When Ru4V3Zn (R-3m, no. 166) is calculated with DFT-r2SCAN, the mean atomic volume is 13.3 Å^3/atom.
When LiNi4Sb2 (R-3m, no. 166) is calculated with DFT-PBEsol, the mean atomic volume is 15.3 Å^3/atom.
When Na4P2Zn (R-3m, no. 166) is calculated with PET-MAD-S 1.6+D3(BJ) (machine-learned potential), the mean atomic volume is 23.9 Å^3/atom.
We ran DFT-PBEsol on Ni5PdPtRu (P4/mmm, no. 123) and found that its mean atomic volume is 11.9 Å^3/atom.
We ran vdW-DF3-opt2 on alpha-niobium dioxide (I41/a, no. 88) and found that its mean atomic volume is 11.8 Å^3/atom. In the lab, it shows a volume of 11.69 Å³/atom (diffraction).
When In2Al2PSb3 (P-4m2) is calculated with DFT-r2SCAN, the mean atomic volume is 29.9 Å^3/atom.
We ran PET-OMat-S (machine-learned potential) on CaLaIrZn (Amm2) (-0.75% uniaxial strain along [001]) and found that its mean atomic volume is 24.8 Å^3/atom.
When CdGa4SSb4 (R3m, no. 160) (+2.4% uniaxial strain along [11-20]) is calculated with vdW-DF2, the mean atomic volume is 32.5 Å^3/atom.
We ran r2SCAN+D3(BJ) on Re3S4Se2 (P3m1) and found that its mean atomic volume is 19.6 Å^3/atom.
We ran SevenNet-l3i5 (machine-learned potential) on Cd2Pb3Sn3S8 (Pmm2) and found that its mean atomic volume is 24.8 Å^3/atom.
We ran MACE-MPA-0 (machine-learned potential) on Al3Cu4PtRu2 (P3m1, no. 156) and found that its mean atomic volume is 15.1 Å^3/atom.
When SrCu3Ge4O12 (Im-3) (+1% biaxial strain in the (001) plane) is calculated with PET-OMat-S (machine-learned potential), the mean atomic volume is 10.1 Å^3/atom.
We ran PET-OMat-S (machine-learned potential) on AgCu2S2O10 (C2/m) (-2% uniaxial strain along [010]) and found that its mean atomic volume is 13.4 Å^3/atom.
We ran PET-MAD-S 1.6+D3(BJ) (machine-learned potential) on chlorine (Pbca, no. 61) and found that its mean atomic volume is 27.4 Å^3/atom. Measurements on Cl (Cmce) find a volume of 28.86 Å³/atom (113 K, diffraction).
When GeSi6C6Sn (R3m) is calculated with DFT-PBEsol, the mean atomic volume is 12.2 Å^3/atom.
When AsCu3S4 (P-43m, no. 215) (+2% biaxial strain in the (111) plane) is calculated with DFT-r2SCAN, the mean atomic volume is 18.6 Å^3/atom. As measured, unstrained AsCu3S4 (Pmn21) has a volume of 18.46 Å³/atom (diffraction).
When Cu2HgS4Sn (I-42m, no. 121) (-3% biaxial strain in the (001) plane) is calculated with PBEsol+D3(BJ), the mean atomic volume is 20.2 Å^3/atom.
We ran DFT-r2SCAN on CuHfTi (P4/nmm, no. 129) (-1.5% biaxial strain in the (110) plane) and found that its mean atomic volume is 16.6 Å^3/atom.
When magnesium orthotitanate (Imma, no. 74) (at 12 GPa) is calculated with DFT-HSE06, the mean atomic volume is 10.0 Å^3/atom.
We ran r2SCAN-L on CSY2 (R-3m, no. 166) and found that its mean atomic volume is 18.8 Å^3/atom.
We ran OFR2 on BiNiPd6 (P4/mmm, no. 123) and found that its mean atomic volume is 15.3 Å^3/atom.
We ran PET-MAD-S 1.6 (machine-learned potential) on C2ClFLa2N4 (Pm, no. 6) and found that its mean atomic volume is 15.3 Å^3/atom.
When nickel oxide (Fm-3m, no. 225) is calculated with rigid-ion Morse (force field) (remark: not the ground state), the mean atomic volume is 9.2 Å^3/atom. In the lab, it shows a volume of 9.12 Å³/atom (diffraction).
We ran MACE-MPA-0 (machine-learned potential) on Co4Fe3 (R3, no. 146) and found that its mean atomic volume is 11.5 Å^3/atom.